DFT results

Task: estimate the DFT-PBE result for a (110) slab of LiNaSe (F-43m, No. 216) (13.8 Å film) (remark: doubtful: the cells may differ in a second way, such as a distortion that only some of them made, so their differences needn't come from the stated change).
Answer: electron affinity 2.13 eV

Task: estimate the PET-OMAD-S (machine-learned potential) result for YHf2B6 (R-3m).
Answer: volume 10.4 Å³/atom

Q: What does r2SCAN+D3(BJ) give for a sheet of CdPb3O4 (P4mm) (2 layers) (remark: doubtful)?
A: The electron affinity is 2.75 eV.

Task: estimate the DFT-r2SCAN result for a (11-20) slab of ordered PbS$_{0.8}$Se$_{0.2}$ (R-3m, No. 166) (8.4 Å film).
Answer: electron affinity 3.27 eV

Task: estimate the DFT-r2SCAN result for the (010) surface of Cd2HgSeTe2 (Imm2) (6.9 Å film).
Answer: ionization potential 5.45 eV

Q: What does DFT (LDA) give for CdPtY (I4mm, No. 107)?
A: The density of states within about 0.4 eV of the Fermi level is 0.379 states/eV per atom.

Q: What does DFT-HSE06 give for the (100) surface of Zn5S4Te (I-4m2) (3.9 Å film) (remark: doubtful: the cells may differ in a second way, such as a distortion that only some of them made, so their differences needn't come from the stated change)?
A: The calculated band gap is 2.75 eV.

Task: estimate the DFT-PBE result for HfSn2GeO8 (Pmmm).
Answer: hole mass (harmonic mean over directions) 1.815 m_e

Q: What does DFT-PBEsol give for a (11-20) slab of MoNbN$_2$ (P-6m2, No. 187) (7.3 Å film)?
A: The mean distance to the nearest neighbour is 2.078 Å, the distance between the film's outermost nuclei is 5.836 Å and the shortest distance between two atoms is 2.016 Å.

Task: estimate the MACE-MPA-0 (machine-learned potential) result for a (010) slab of Ge$_2$BiSbTe$_5$ (Cm, No. 8) (9.1 Å film) (remark: doubtful: the cell's symmetry or starting geometry may have kept it from a lower structure).
Answer: surface energy 0.14 J/m2

Task: estimate the DFT-PBEsol result for the (110) surface of IrO2 (Pa-3) (3.4 Å film).
Answer: density of states within about 0.2 eV of the Fermi level 0.320 states/eV per atom

Q: What does DFT-PBEsol give for a film with its surfaces parallel to the (010) planes of titanium monosilicide (TiSi) (about 7 Å thick, with Cu for the outermost Si)?
A: The density of states within about 0.2 eV of the Fermi level is 1.123 states/eV per atom and the largest spin moment on one atom is 0.000 μB.

Q: What does r2SCAN+rVV10 give for a (10-10) slab of ordered Ba$_2$Hg$_{0.5}$Cd$_{0.5}$Sn (R-3m, No. 166) (3.5 Å film)?
A: The calculated band gap is 0.24 eV.

Task: estimate the DFT (LDA) result for a (010) slab of Ti$_2$N$_2$O (Cmc2$_1$, No. 36) (12.0 Å film) (remark: doubtful: it includes the strain energy of another functional's geometry).
Answer: surface energy 1.55 J/m2

Q: What does PBE+D3(BJ) give for a free-standing 2D crystal of ordered Hf$_{0.5}$Zr$_{0.25}$Ti$_{0.25}$NBr (Fmm2, No. 42) (2 layers) (remark: doubtful)?
A: The electron affinity is 5.27 eV.

Q: What does PBE+D3(BJ) give for a free-standing 2D crystal of ReMoSe$_4$ (C2/m, No. 12) (1 layer)?
A: The work function is 4.33 eV.

Q: What does DFT-HSE06 give for the (11-20) surface of Al2CTe (R3m) (9.1 Å film)?
A: The ionization potential is 4.84 eV.

Q: What does DFT-PBE give for Mo substituting for W in Na2SnWO6 (R-3) (1 in 4) (remark: doubtful: it includes the strain energy of another functional's geometry)?
A: The substitution energy is 1.19 eV.

Q: What does PET-MAD-S 1.6 (machine-learned potential) give for the (11-20) surface of CuPt-ordered InAlP2 (R3m) (8.0 Å film)?
A: The surface energy is 0.80 J/m2.

Q: What does DFT-PBE give for the point defect Sr$_{\mathrm{La}}$ in alpha-ThSi2-type lanthanum disilicide (1 in 10)?
A: The density of states within about 0.4 eV of the Fermi level is 0.450 states/eV per atom.

Task: estimate the DFT-PBEsol result for NiFeMn (P3m1, No. 156).
Answer: bulk modulus 282 GPa

Q: What does DFT-HSE06 give for tetragonal germanium disulphide (I-42d, No. 122)?
A: The calculated smallest direct gap is 3.788 eV.

Task: estimate the rigid-ion Morse (force field) result for SnZrSrBaO$_6$ (I-4, No. 82) (remark: doubtful).
Answer: elastic Debye temperature 531.5 K

Q: What does DFT-PBEsol give for Mo$_2$W (Fmmm, No. 69)?
A: The density of states within about 0.2 eV of the Fermi level is 0.573 states/eV per atom.

Q: What does DFT-PBEsol give for a (110) slab of NaCl-type strontium monotelluride (11.7 Å film)?
A: The ionization potential is 4.04 eV.

Task: estimate the DFT-PBEsol result for the point defect H$_{\mathrm{i}}^{0}$ in ordered Ga$_{0.4}$Al$_{0.6}$ (Immm, No. 71) (35-atom cell).
Answer: largest shift of a host atom 0.166 Å

Task: estimate the SevenNet-l3i5 (machine-learned potential) result for ordered K$_{0.5}$Na$_{0.5}$NbO$_3$ (R3, No. 146).
Answer: bulk modulus 109 GPa
As measured, K0.5Na0.5NbO3 (alloy, Amm2) has a bulk modulus of 127.7 GPa (resonant ultrasound spectroscopy).

Task: estimate the DFT-PBEsol result for Sn$_3$CuAu$_2$ (P6$_3$/mmc, No. 194).
Answer: density of states within about 0.4 eV of the Fermi level 0.340 states/eV per atom

Q: What does PET-OMat-S (machine-learned potential) give for Nb4V2C3N3 (C2/m) (remark: without LO-TO splitting)?
A: The highest zone-center phonon is 669 cm-1.

Q: What does PET-OMat-S (machine-learned potential) give for FeMnSe$_2$ (P-4m2, No. 115) (remark: doubtful: it includes the strain energy of another functional's geometry)?
A: The formation energy is -0.31 eV/atom.

Q: What does DFT-PBE give for a (100) slab of Si$_3$GeSn$_2$ (Imm2, No. 44) (6.2 Å film, hydrogen-capped)?
A: The electron affinity is 3.41 eV.

Task: estimate the HSE06@PBE result for the point defect N$_{\mathrm{O}}$ (4-fold site) in AlInO$_3$ (R32, No. 155) (4.17% N).
Answer: calculated gap between filled and empty levels 2.089 eV, net spin moment of the cell 1 μB and largest spin moment on one atom 0.247 μB